At the DFT (PBE) level, ordered AlP0.8As0.2 (I-4m2) (remark: doubtful) shows a me* of 0.35 m0.
At the MACE-MPA-0 (machine-learned potential) level, NiAs-type MoN (P63/mmc) (+3% uniaxial strain along [11-20]) shows a strain energy of 12.91 meV per atom and an axial stress under uniaxial loading (tensile positive) of 13.20 GPa.
According to WC, NaLaZr2O6 (Pmm2) has a calculated minimum direct energy gap of 3.628 eV.
As measured, NaBr (Fm-3m) has a volume of 26.65 Å³/atom (305 K, diffraction). At the MACE-MPA-0 (machine-learned potential) level, B1 NaBr shows an average volume per atom of 27.6 A^3/atom.